Calculated properties

Formula  Symmetry  System  Method  Remark  Result  observed
Na₂CdTiO₄  I-4, No. 82  -  PBEsol+U  -  mean electronic relative permittivity 3.329; long-wavelength refractive index (mean over directions) 1.825; birefringence (extraordinary less ordinary index) 0.069  -
B2 TiCo  Pm-3m, No. 221  [001]–[110] shear strain: +4.5%  MEAM (force field)  without LO-TO splitting  top optical phonon 328 cm-1  -
Ti3WPd2  Cmmm  -  DFT-r2SCAN  -  lattice constant a 4.427 Å; lattice constant b 13.15 Å; lattice constant c 3.215 Å; density 9.585 g/cm³; mean distance to the nearest neighbour 2.695 Å; shortest distance from Pd to its first shell of neighbours 2.739 Å  -
Cu₂CdGeSeTe₃  Cm, No. 8  (001) in-plane biaxial strain of -0.75%  DFT-PBEsol  -  volume 26.4 Å³/atom  -
ordered SrSb₀.₅As₂.₅  Cm, No. 8  -  DFT-HSE06  doubtful: it includes the strain energy of another functional's geometry  energy of mixing from SrSb3 and SrAs3 in the C2/m structure 7.355 meV/atom  -
Mg₂Zn₂S₃Se  Pm, No. 6  uniaxially strained by -0.8% along [010]  DFT-r2SCAN  -  longest distance from Se to its first shell of neighbours 2.555 Å; mean transverse strain 0.247 %  -
Nb2GaC MAX phase  P63/mmc  -  DFT-PBEsol  -  lowest optical phonon at the zone centre (negative if imaginary) 83.12 cm⁻¹  -
Y4GaAs5  Imm2  -  PET-OMat-S (machine-learned potential)  without LO-TO splitting  top optical phonon 221 cm-1  -
HgZnSSe  R3m, No. 160  (0001) in-plane biaxial strain of -1.5%  Stillinger-Weber (force field)  -  volume 23.5 Å³/atom  -
arsenic dioxide  P2₁, No. 4  -  r²SCAN+D3(BJ)  -  density 4.000 g/cm³; mean distance to the nearest neighbour 1.686 Å; lattice constant a 5.871 Å; lattice constant b 8.874 Å; lattice constant c 7.246 Å; β of the conventional cell 109.8 °  -
SnWO₅  Cm, No. 8  -  DFT-HSE06  -  theoretical band gap 2.13 eV  -
Pd2CuAl3  P-3m1  -  DFT-r2SCAN  -  lowest optical phonon at the zone centre (negative if imaginary) 95.28 cm⁻¹  -
InSbSSe₂  P3m1, No. 156  [11-20]–[1-100] shear strain: +3%  r²SCAN+D3(BJ)  -  mean distance to the nearest neighbour 2.691 Å; shortest distance from In to its first shell of neighbours 2.642 Å; longest distance from In to its first shell of neighbours 2.961 Å  -
LaPtCu2  R3m  -  DFT-r2SCAN  -  volume 19.5 Å³/atom  -
ε-bismuth trioxide  Pccn, No. 56  (100) in-plane biaxial strain of -1.5%  DFT-r2SCAN  doubtful: two programs disagree under PBEsol  lattice constant a 5.211 Å  Bi2O3 (Pccn): a = 4.955, b = 12.73, c = 5.585 Å (293 K, diffraction, on the paper's own axes)
PtNi₃  R-3m, No. 166  [1-100]–[0001] shear strain: +4.5%  vdW-DF2  -  density of states within about 0.2 eV of the Fermi level 1.702 states/eV per atom; mean Fermi velocity 2.448 10⁵ m/s; spin polarisation near the Fermi level -75.63 %; largest spin moment on one atom 0.705 μB; energy relative to the unstrained cell 5.409 meV/atom; shear stress 2.891 GPa  -
In2Al5As7  I-4m2  -  DFT-r2SCAN  -  theoretical smallest direct gap 1.599 eV  -
NaSr2RbCl6  R3  -  PET-OMAD-S (machine-learned potential)  -  elastic constant C44 13.72 GPa; Poisson's ratio (Hill average) 0.299; longitudinal speed of sound in a polycrystal 3.603 km/s; transverse speed of sound in a polycrystal 1.928 km/s; elastic Debye temperature 203.4 K  -
GaAl₂PAs₂  I-4m2, No. 119  uniaxially strained by +2% along [001]  PET-MAD-S 1.6 (machine-learned potential)  -  volume 22.2 Å³/atom  -
AgZnNO4  I-4  -  MACE-MPA-0 (machine-learned potential)  doubtful: the cell is unstable against strain in DFT  elastic constant C44 16.04 GPa; Poisson's ratio (Hill average) 0.400; longitudinal speed of sound in a polycrystal 4.783 km/s; transverse speed of sound in a polycrystal 1.951 km/s; elastic Debye temperature 278.2 K  -
CsMgSbBr₆  P312, No. 149  -  DFT (LDA)  -  bulk modulus 17 GPa  -
Hg₂Zn₃S₂Te₃  Imm2, No. 44  -  Stillinger-Weber (force field)  -  shear modulus (Hill average) 21.75 GPa; Young's modulus (Hill average) 58.84 GPa; Poisson's ratio (Hill average) 0.353; longitudinal speed of sound in a polycrystal 3.835 km/s; transverse speed of sound in a polycrystal 1.829 km/s; elastic Debye temperature 205.0 K  -
Pt₂Ni₂AgIrAl₆  I4mm, No. 107  -  LAK  -  theoretical band gap 0.00 eV  -
Hf₂Pt₂S₂Te₅Se  Cm, No. 8  -  DFT-HSE06  doubtful: it relaxed to a cell whose proportions differ from the given one's by over 8%  volume 27.6 Å³/atom  -
Ir6Zn3ZrAl2  Immm  +1.5% biaxial strain in the (100) plane, other dimensions held  DFT-PBEsol  -  density of states within about 0.4 eV of the Fermi level 0.254 states/eV per atom; energy relative to the unstrained cell 10.40 meV/atom; mean in-plane stress, positive in tension 7.570 GPa  -
NiPtAl₂  P4/mmm, No. 123  uniaxially strained by -1.6% along [001]  DFT-r2SCAN  -  volume 13.2 Å³/atom  -
SrGaAlSe₄  P4/nbm, No. 125  -  DFT-r2SCAN  -  energy of formation -1.35 eV/atom  -
HgSc₂Se₄  P-42m, No. 111  cell parameters taken from HgGa₂Se₄  PET-OMat-S (machine-learned potential)  -  lowest optical phonon at the zone centre (negative if imaginary) 16.43 cm⁻¹  -
δ-AuSn  -  uniaxially strained by -1% along [0001]  HSE12  -  lowest optical phonon at the zone centre (negative if imaginary) 51.82 cm⁻¹  -
ZnSiN2  R3m  on the lattice of ZnGeN2  DFT-r2SCAN  without LO-TO splitting  top optical phonon 953 cm-1  -
YScCu2Ga2  P-3m1  -  DFT-HSE06  -  energy of formation -0.58 eV/atom  -
black elemental phosphorus  Cmce, No. 64  uniaxially strained by -2.25% along [100]  SCAN+rVV10  doubtful: so small a gap may close between the k-points  theoretical band gap 0.04 eV  unstrained P (A17, Cmce): band gap 0.3 eV